revTPSS predicts that CdSnSb2 in R3m (remark: doubtful: it includes the strain energy of another functional's geometry) has a formation energy per atom of 0.1 eV per atom.
PBE gives ordered CdSe0.5Te0.5 in P3m1, No. 156 a formation energy per atom of -0.5 eV per atom.
PBEsol gives Ge1 Pd2 Pt2 V1 in Pmmm, No. 47 a formation energy per atom of -0.2 eV per atom.
LDA predicts that Pb1 Se1 Sn1 Te1 in Pmn2_1, No. 31 (remark: doubtful: it includes the strain energy of another functional's geometry) has a formation energy per atom of -0.3 eV per atom.
PBE predicts that N1 Ti1 W1 in Pmn2_1, No. 31 (remark: doubtful: it includes the strain energy of another functional's geometry) has a formation energy per atom of -0.8 eV per atom.
In the lab, NaReO4 (I41/a) shows a formation enthalpy of -249.4 kcal/mol (298 K). PBEsol predicts that sodium perrhenate (NaReO4) in I4_1/amd, No. 141 has a formation energy per atom of -1.7 eV per atom.
MACE-MPA-0 (machine-learned potential) gives Co1 Pd1 Si4 in R-3m, No. 166 a formation energy per atom of -0.3 eV per atom.
PBEsol predicts that Pb1 S1 Se1 Zn1 in P3m1, No. 156 has a formation energy per atom of -0.5 eV per atom.
Measurements on GeS2 (phase not stated) find a formation enthalpy of -125.4 kJ/mol, or -0.4332 eV/atom (298 K). PET-OMAD-S (machine-learned potential) gives CdI2-type germanium disulfide (remark: doubtful: it includes the strain energy of another functional's geometry) a formation energy per atom of -0.3 eV per atom.
PBE predicts that GeBiSb3Se7 in P3m1 (remark: doubtful: it includes the strain energy of another functional's geometry) has a formation energy per atom of -0.3 eV per atom.
SevenNet-0 (machine-learned potential) gives Pt3 Se4 Te2 in P3m1, No. 156 (remark: doubtful: it includes the strain energy of another functional's geometry) a formation energy per atom of -0.4 eV per atom.
revTPSS predicts that As2 Nb1 O8 Ta1 in Pm, No. 6 (remark: doubtful: it includes the strain energy of another functional's geometry) has a formation energy per atom of -1.8 eV per atom.
Experiment gives Ti3Al (P63/mmc) a formation enthalpy of -100 kJ/mol, or -0.26 eV/atom. revPBE predicts that trititanium aluminide (Ti3Al) in P6_3/mmc, No. 194 (remark: doubtful: it includes the strain energy of another functional's geometry) has a formation energy per atom of -0.3 eV per atom.
WC predicts that a 2D sheet of Al1 Cd1 Ga1 S4 (remark: doubtful: it includes the strain energy of another functional's geometry) has a formation energy per atom of -0.7 eV per atom.
PET-OMat-S (machine-learned potential) gives Al3 As4 In3 P2 in Cm, No. 8 a formation energy per atom of -0.4 eV per atom.
PBE gives SrGe2 in P-3m1 a formation energy per atom of -0.5 eV per atom.